DFT results

| formula | symmetry | system | theory | remark | result | experimental value |
|---|---|---|---|---|---|---|
| Ga$_{3}$BO$_{6}$ | Pnma, orthorhombic | temperature: 300 | Boltzmann equation in r2SCAN | - | Tr(κ$_{L}$)/3 at 300 K from DFT (r2SCAN) and the Boltzmann transport equation 5.31 W m-1 K-1; lattice thermal conductivity along the least conductive direction at 300 K (r2SCAN) 4.69 W m-1 K-1; κ$_{L}$,max/κ$_{L}$,min at 300 K (r2SCAN, BTE) 1.30; r2SCAN Boltzmann-equation mean phonon linewidth relative to frequency at 300 K 1.93 %; r2SCAN BTE coherent share of κ$_{lat}$ at 300 K 10.26 % | - |
| Ge$_{2}$TeSe | R3m, rhombohedral | temperature: 300 | Boltzmann equation in r2SCAN+rVV10 | - | Tr(κ$_{L}$)/3 at 300 K from DFT (r2SCAN) and the Boltzmann transport equation 2.37 W m-1 K-1; κ$_{lat}$ along the lowest-conductivity axis (T = 300 K, BTE, r²SCAN) 1.37 W m-1 K-1; κ$_{L}$,max/κ$_{L}$,min at 300 K (r2SCAN, BTE) 2.09; r2SCAN Boltzmann-equation mean phonon linewidth relative to frequency at 300 K 2.60 %; r2SCAN BTE coherent share of κ$_{lat}$ at 300 K 7.00 % | Ge2TeSe (alloy, R3m): thermal conductivity 1 W/(m K) (300 K, less the electrons' part) |
| HfSnO$_{4}$ | P2/c, monoclinic | temperature: 300 | Boltzmann equation in r2SCAN | - | Tr(κ$_{L}$)/3 at 300 K from DFT (r2SCAN) and the Boltzmann transport equation 16.01 W m-1 K-1; κ$_{lat}$ along the lowest-conductivity axis (T = 300 K, BTE, r²SCAN) 13.01 W m-1 K-1; κ$_{L}$,max/κ$_{L}$,min at 300 K (r2SCAN, BTE) 1.39; mode-averaged phonon linewidth normalized by frequency at 300 K with the r2SCAN meta-GGA 1.1 %; wave-like tunneling fraction of the lattice thermal conductivity at 300 K calculated with r2SCAN 1.96 % | - |
| Mg$_{3}$MnTe$_{4}$ | P$\bar{4}$3m, cubic | temperature: 300, grain: 50 | Boltzmann equation in r2SCAN | without scattering by spins | Tr(κ$_{L}$)/3 at 300 K from DFT (r2SCAN) and the Boltzmann transport equation 12.49 W m-1 K-1; κ$_{lat}$ along the lowest-conductivity axis (T = 300 K, BTE, r²SCAN) 12.49 W m-1 K-1; κ$_{L}$,max/κ$_{L}$,min at 300 K (r2SCAN, BTE) 1.00; direction-averaged κ$_{L}$ (r2SCAN, 300 K, 50 nm grains) 3.7 W m-1 K-1 | - |
| Ag$_{2}$CdGeTe$_{4}$ | Pc, monoclinic | temperature: 300 | Boltzmann equation in r2SCAN | - | Tr(κ$_{L}$)/3 at 300 K from DFT (r2SCAN) and the Boltzmann transport equation 0.86 W m-1 K-1; κ$_{lat}$ along the lowest-conductivity axis (T = 300 K, BTE, r²SCAN) 0.82 W m-1 K-1; κ$_{L}$,max/κ$_{L}$,min at 300 K (r2SCAN, BTE) 1.10; r2SCAN Boltzmann-equation mean phonon linewidth relative to frequency at 300 K 5.30 %; r2SCAN BTE coherent share of κ$_{lat}$ at 300 K 11.62 % | - |
| Cd$_{2}$ZnS$_{3}$ | Cmc2$_{1}$, orthorhombic | temperature: 300 | Boltzmann equation in r2SCAN+rVV10 | - | Tr(κ$_{L}$)/3 at 300 K from DFT (r2SCAN) and the Boltzmann transport equation 7.75 W m-1 K-1; κ$_{lat}$ along the lowest-conductivity axis (T = 300 K, BTE, r²SCAN) 7.34 W m-1 K-1; κ$_{L}$,max/κ$_{L}$,min at 300 K (r2SCAN, BTE) 1.11; r2SCAN Boltzmann-equation mean phonon linewidth relative to frequency at 300 K 0.89 %; r2SCAN BTE coherent share of κ$_{lat}$ at 300 K 1.11 % | - |
| Mg$_{2}$ZnTe$_{3}$ | Imm2, orthorhombic | temperature: 300 | Boltzmann equation in r2SCAN+rVV10 | - | Tr(κ$_{L}$)/3 at 300 K from DFT (r2SCAN) and the Boltzmann transport equation 10.40 W m-1 K-1; lowest directional κ$_{L}$ at 300 K (r2SCAN+vdW) 9.90 W m-1 K-1; κ$_{L}$,max/κ$_{L}$,min at 300 K (r2SCAN, BTE) 1.12; r2SCAN Boltzmann-equation mean phonon linewidth relative to frequency at 300 K 0.94 %; r2SCAN BTE coherent share of κ$_{lat}$ at 300 K 0.71 % | - |
| Mg$_{2}$ZnS$_{3}$ | Cmc2$_{1}$, orthorhombic | temperature: 300 | Boltzmann equation in r2SCAN+rVV10 | - | Tr(κ$_{L}$)/3 at 300 K from DFT (r2SCAN) and the Boltzmann transport equation 13.81 W m-1 K-1; κ$_{lat}$ along the lowest-conductivity axis (T = 300 K, BTE, r²SCAN) 12.42 W m-1 K-1; κ$_{L}$,max/κ$_{L}$,min at 300 K (r2SCAN, BTE) 1.26; r2SCAN Boltzmann-equation mean phonon linewidth relative to frequency at 300 K 0.92 %; r2SCAN BTE coherent share of κ$_{lat}$ at 300 K 1.25 % | - |
| CdAl4Sb4S | I-4 | temperature: 300 | Boltzmann equation in r2SCAN | - | Tr(κ$_{L}$)/3 at 300 K from DFT (r2SCAN) and the Boltzmann transport equation 6.79 W m-1 K-1; lattice thermal conductivity along the least conductive direction at 300 K (r2SCAN) 6.14 W m-1 K-1; κ$_{ph}$ anisotropy (most conductive over least conductive direction) at T = 300 K in r2SCAN 1.16; mode-averaged phonon linewidth normalized by frequency at 300 K with the r2SCAN meta-GGA 1.0 %; r2SCAN BTE coherent share of κ$_{lat}$ at 300 K 0.92 % | - |
| AlSiP | P3m1, trigonal | temperature: 300 | Boltzmann equation in r2SCAN | - | Tr(κ$_{L}$)/3 at 300 K from DFT (r2SCAN) and the Boltzmann transport equation 92.03 W m-1 K-1; κ$_{lat}$ along the lowest-conductivity axis (T = 300 K, BTE, r²SCAN) 83.20 W m-1 K-1; κ$_{L}$,max/κ$_{L}$,min at 300 K (r2SCAN, BTE) 1.16; r2SCAN Boltzmann-equation mean phonon linewidth relative to frequency at 300 K 0.29 %; r2SCAN BTE coherent share of κ$_{lat}$ at 300 K 0.25 % | - |
| magnesium metagermanate ilmenite | - | temperature: 300 | Boltzmann equation in r2SCAN | - | Tr(κ$_{L}$)/3 at 300 K from DFT (r2SCAN) and the Boltzmann transport equation 16.94 W m-1 K-1; lattice thermal conductivity along the least conductive direction at 300 K (r2SCAN) 14.6 W m-1 K-1; κ$_{L}$,max/κ$_{L}$,min at 300 K (r2SCAN, BTE) 1.24; r2SCAN Boltzmann-equation mean phonon linewidth relative to frequency at 300 K 1.16 %; r2SCAN BTE coherent share of κ$_{lat}$ at 300 K 2.15 % | - |
| Mg$_{2}$SbN$_{3}$ | C2/m, monoclinic | temperature: 300 | Boltzmann equation in r2SCAN | - | Tr(κ$_{L}$)/3 at 300 K from DFT (r2SCAN) and the Boltzmann transport equation 14.10 W m-1 K-1; κ$_{lat}$ along the lowest-conductivity axis (T = 300 K, BTE, r²SCAN) 12.90 W m-1 K-1; κ$_{L}$,max/κ$_{L}$,min at 300 K (r2SCAN, BTE) 1.15; r2SCAN Boltzmann-equation mean phonon linewidth relative to frequency at 300 K 1.44 % | - |
| Cd2FeSbO6 | P21/c | temperature: 300 | Boltzmann equation in r2SCAN | without scattering by spins | Tr(κ$_{L}$)/3 at 300 K from DFT (r2SCAN) and the Boltzmann transport equation 3.89 W m-1 K-1; lattice thermal conductivity along the least conductive direction at 300 K (r2SCAN) 3.74 W m-1 K-1; κ$_{L}$,max/κ$_{L}$,min at 300 K (r2SCAN, BTE) 1.09 | - |
| Ba$_{6}$Ga$_{2}$O$_{8}$(O$_{2}$) | I4/m, tetragonal | temperature: 300 | Boltzmann equation in r2SCAN | - | Tr(κ$_{L}$)/3 at 300 K from DFT (r2SCAN) and the Boltzmann transport equation 1.62 W m-1 K-1; κ$_{lat}$ along the lowest-conductivity axis (T = 300 K, BTE, r²SCAN) 1.56 W m-1 K-1; κ$_{L}$,max/κ$_{L}$,min at 300 K (r2SCAN, BTE) 1.11; mode-averaged phonon linewidth normalized by frequency at 300 K with the r2SCAN meta-GGA 4.0 %; wave-like tunneling fraction of the lattice thermal conductivity at 300 K calculated with r2SCAN 19.24 % | - |
| CaGa$_{2}$Te$_{4}$ | I422, tetragonal | temperature: 300 | Boltzmann equation in r2SCAN | - | Tr(κ$_{L}$)/3 at 300 K from DFT (r2SCAN) and the Boltzmann transport equation 1.07 W m-1 K-1; lattice thermal conductivity along the least conductive direction at 300 K (r2SCAN) 0.626 W m-1 K-1; κ$_{L}$,max/κ$_{L}$,min at 300 K (r2SCAN, BTE) 3.11; r2SCAN Boltzmann-equation mean phonon linewidth relative to frequency at 300 K 4.10 %; r2SCAN BTE coherent share of κ$_{lat}$ at 300 K 10.19 % | - |
| GeSi2O6 | C2 | temperature: 300 | Boltzmann equation in r2SCAN | - | Tr(κ$_{L}$)/3 at 300 K from DFT (r2SCAN) and the Boltzmann transport equation 6.35 W m-1 K-1; lattice thermal conductivity along the least conductive direction at 300 K (r2SCAN) 4.58 W m-1 K-1; κ$_{ph}$ anisotropy (most conductive over least conductive direction) at T = 300 K in r2SCAN 1.95; mode-averaged phonon linewidth normalized by frequency at 300 K with the r2SCAN meta-GGA 1.7 %; r2SCAN BTE coherent share of κ$_{lat}$ at 300 K 3.89 % | - |
| Na$_{3}$Zn$_{2}$SbO$_{6}$ | C2/m, monoclinic | temperature: 300 | Boltzmann equation in r2SCAN | - | Tr(κ$_{L}$)/3 at 300 K from DFT (r2SCAN) and the Boltzmann transport equation 5.12 W m-1 K-1; κ$_{lat}$ along the lowest-conductivity axis (T = 300 K, BTE, r²SCAN) 4.13 W m-1 K-1; κ$_{L}$,max/κ$_{L}$,min at 300 K (r2SCAN, BTE) 1.38; mode-averaged phonon linewidth normalized by frequency at 300 K with the r2SCAN meta-GGA 3.2 %; wave-like tunneling fraction of the lattice thermal conductivity at 300 K calculated with r2SCAN 8.27 % | - |
| Ca2PbSiN4 | I-42m | - | Boltzmann equation in r2SCAN | without scattering by electrons | Tr(κ$_{L}$)/3 at 300 K from DFT (r2SCAN) and the Boltzmann transport equation 10.70 W m-1 K-1 | - |
| dolomite calcium magnesium carbonate | - | temperature: 300 | Boltzmann equation in r2SCAN | - | Tr(κ$_{L}$)/3 at 300 K from DFT (r2SCAN) and the Boltzmann transport equation 7.14 W m-1 K-1; κ$_{lat}$ along the lowest-conductivity axis (T = 300 K, BTE, r²SCAN) 6.26 W m-1 K-1; κ$_{L}$,max/κ$_{L}$,min at 300 K (r2SCAN, BTE) 1.21; mode-averaged phonon linewidth normalized by frequency at 300 K with the r2SCAN meta-GGA 1.8 %; wave-like tunneling fraction of the lattice thermal conductivity at 300 K calculated with r2SCAN 5.10 % | thermal conductivity 5.3 W/(m K) (dolomite, at Earth-surface temperature) |
| wurtzstannite copper cadmium germanium sulfide | - | temperature: 300 | Boltzmann equation in r2SCAN+rVV10 | - | Tr(κ$_{L}$)/3 at 300 K from DFT (r2SCAN) and the Boltzmann transport equation 4.43 W m-1 K-1; lowest directional κ$_{L}$ at 300 K (r2SCAN+vdW) 3.69 W m-1 K-1; lattice thermal conductivity anisotropy κ$_{max}$/κ$_{min}$ at 300 K (dispersion-corrected r2SCAN) 1.34; mode-averaged phonon linewidth normalized by frequency at 300 K in r2SCAN with van der Waals corrections 2.3 %; r2SCAN BTE coherent share of κ$_{lat}$ at 300 K 2.83 % | - |
| TaNbO$_{4}$ | I4$_{1}$md, tetragonal | temperature: 300, grain: 20 | Boltzmann equation in r2SCAN | - | Tr(κ$_{L}$)/3 at 300 K from DFT (r2SCAN) and the Boltzmann transport equation 2.69 W m-1 K-1; κ$_{lat}$ along the lowest-conductivity axis (T = 300 K, BTE, r²SCAN) 2.52 W m-1 K-1; κ$_{L}$,max/κ$_{L}$,min at 300 K (r2SCAN, BTE) 1.20; r2SCAN Boltzmann-equation mean phonon linewidth relative to frequency at 300 K 7.04 %; r2SCAN BTE coherent share of κ$_{lat}$ at 300 K 28.38 %; direction-averaged κ$_{L}$ (r2SCAN, 300 K, 20 nm grains) 2.02 W m-1 K-1 | - |
| AgCuZnGeTe$_{4}$ | I$\bar{4}$, tetragonal | temperature: 300 | Boltzmann equation in r2SCAN | - | Tr(κ$_{L}$)/3 at 300 K from DFT (r2SCAN) and the Boltzmann transport equation 3.69 W m-1 K-1; κ$_{lat}$ along the lowest-conductivity axis (T = 300 K, BTE, r²SCAN) 3.51 W m-1 K-1; κ$_{L}$,max/κ$_{L}$,min at 300 K (r2SCAN, BTE) 1.08; mode-averaged phonon linewidth normalized by frequency at 300 K with the r2SCAN meta-GGA 1.9 % | - |
| ZnGeAsP | Cc | temperature: 300, grain: 20 | Boltzmann equation in r2SCAN | - | Tr(κ$_{L}$)/3 at 300 K from DFT (r2SCAN) and the Boltzmann transport equation 21.92 W m-1 K-1; κ$_{lat}$ along the lowest-conductivity axis (T = 300 K, BTE, r²SCAN) 20.46 W m-1 K-1; κ$_{L}$,max/κ$_{L}$,min at 300 K (r2SCAN, BTE) 1.17; r2SCAN Boltzmann-equation mean phonon linewidth relative to frequency at 300 K 0.71 %; r2SCAN BTE coherent share of κ$_{lat}$ at 300 K 0.36 %; direction-averaged κ$_{L}$ (r2SCAN, 300 K, 20 nm grains) 3.73 W m-1 K-1 | - |
| SrWN$_{3}$ | P2$_{1}$/c, monoclinic | temperature: 300 | Boltzmann equation in r2SCAN | - | Tr(κ$_{L}$)/3 at 300 K from DFT (r2SCAN) and the Boltzmann transport equation 3.41 W m-1 K-1; lattice thermal conductivity along the least conductive direction at 300 K (r2SCAN) 2.92 W m-1 K-1; κ$_{L}$,max/κ$_{L}$,min at 300 K (r2SCAN, BTE) 1.48; r2SCAN Boltzmann-equation mean phonon linewidth relative to frequency at 300 K 2.06 %; r2SCAN BTE coherent share of κ$_{lat}$ at 300 K 7.36 % | - |
| AgCd$_{2}$AlTe$_{4}$ | I$\bar{4}$, tetragonal | temperature: 300 | Boltzmann equation in r2SCAN | - | Tr(κ$_{L}$)/3 at 300 K from DFT (r2SCAN) and the Boltzmann transport equation 2.20 W m-1 K-1; lattice thermal conductivity along the least conductive direction at 300 K (r2SCAN) 2.01 W m-1 K-1; κ$_{L}$,max/κ$_{L}$,min at 300 K (r2SCAN, BTE) 1.14; r2SCAN Boltzmann-equation mean phonon linewidth relative to frequency at 300 K 2.34 %; r2SCAN BTE coherent share of κ$_{lat}$ at 300 K 3.58 % | - |
| MgCdSe2 | Pna21 | temperature: 300 | Boltzmann equation in r2SCAN+rVV10 | - | Tr(κ$_{L}$)/3 at 300 K from DFT (r2SCAN) and the Boltzmann transport equation 4.19 W m-1 K-1; κ$_{lat}$ along the lowest-conductivity axis (T = 300 K, BTE, r²SCAN) 3.84 W m-1 K-1; κ$_{L}$,max/κ$_{L}$,min at 300 K (r2SCAN, BTE) 1.23; r2SCAN Boltzmann-equation mean phonon linewidth relative to frequency at 300 K 1.21 %; r2SCAN BTE coherent share of κ$_{lat}$ at 300 K 2.41 % | - |
| Mg$_{3}$ZnS$_{4}$ | Pmn2$_{1}$, orthorhombic | temperature: 300 | Boltzmann equation in r2SCAN+rVV10 | - | Tr(κ$_{L}$)/3 at 300 K from DFT (r2SCAN) and the Boltzmann transport equation 13.51 W m-1 K-1; κ$_{lat}$ along the lowest-conductivity axis (T = 300 K, BTE, r²SCAN) 12.39 W m-1 K-1; κ$_{L}$,max/κ$_{L}$,min at 300 K (r2SCAN, BTE) 1.14; mode-averaged phonon linewidth normalized by frequency at 300 K in r2SCAN with van der Waals corrections 0.8 % | - |
| ZnAlSbTe | Pmc2$_{1}$, orthorhombic | temperature: 300 | Boltzmann equation in r2SCAN | - | Tr(κ$_{L}$)/3 at 300 K from DFT (r2SCAN) and the Boltzmann transport equation 12.24 W m-1 K-1; κ$_{lat}$ along the lowest-conductivity axis (T = 300 K, BTE, r²SCAN) 11.77 W m-1 K-1; κ$_{L}$,max/κ$_{L}$,min at 300 K (r2SCAN, BTE) 1.11; mode-averaged phonon linewidth normalized by frequency at 300 K with the r2SCAN meta-GGA 0.7 % | - |
| wurtzite indium phosphide | - | temperature: 300, grain: 2 | Boltzmann equation in r2SCAN+rVV10 | - | Tr(κ$_{L}$)/3 at 300 K from DFT (r2SCAN) and the Boltzmann transport equation 58.25 W m-1 K-1; κ$_{lat}$ along the lowest-conductivity axis (T = 300 K, BTE, r²SCAN) 57.46 W m-1 K-1; κ$_{L}$,max/κ$_{L}$,min at 300 K (r2SCAN, BTE) 1.04; r2SCAN Boltzmann-equation mean phonon linewidth relative to frequency at 300 K 0.26 %; r2SCAN BTE coherent share of κ$_{lat}$ at 300 K 0.08 %; direction-averaged κ$_{L}$ (r2SCAN, phonon BTE, 300 K, grain size 2 nm) 0.863 W m-1 K-1 | InP (F-43m): thermal conductivity 68 W/(m K) (300 K, handbook value) |
| KV3O7 | Pmmn | temperature: 300 | Boltzmann equation in r2SCAN | without scattering by spins | Tr(κ$_{L}$)/3 at 300 K from DFT (r2SCAN) and the Boltzmann transport equation 1.41 W m-1 K-1; lattice thermal conductivity along the least conductive direction at 300 K (r2SCAN) 0.64 W m-1 K-1; κ$_{L}$,max/κ$_{L}$,min at 300 K (r2SCAN, BTE) 2.93 | - |
| ZnBeSi$_{2}$N$_{4}$ | Pc, monoclinic | temperature: 300 | Boltzmann equation in r2SCAN | - | Tr(κ$_{L}$)/3 at 300 K from DFT (r2SCAN) and the Boltzmann transport equation 37.37 W m-1 K-1; lattice thermal conductivity along the least conductive direction at 300 K (r2SCAN) 35.11 W m-1 K-1; κ$_{ph}$ anisotropy (most conductive over least conductive direction) at T = 300 K in r2SCAN 1.17; mode-averaged phonon linewidth normalized by frequency at 300 K with the r2SCAN meta-GGA 0.4 %; r2SCAN BTE coherent share of κ$_{lat}$ at 300 K 0.51 % | - |
| SrTh$_{2}$Te$_{5}$ | P2$_{1}$/c, monoclinic | temperature: 300 | Boltzmann equation in r2SCAN+rVV10 | - | Tr(κ$_{L}$)/3 at 300 K from DFT (r2SCAN) and the Boltzmann transport equation 0.80 W m-1 K-1; lowest directional κ$_{L}$ at 300 K (r2SCAN+vdW) 0.68 W m-1 K-1; lattice thermal conductivity anisotropy κ$_{max}$/κ$_{min}$ at 300 K (dispersion-corrected r2SCAN) 1.38; mode-averaged phonon linewidth normalized by frequency at 300 K in r2SCAN with van der Waals corrections 2.2 %; r2SCAN BTE coherent share of κ$_{lat}$ at 300 K 23.09 % | - |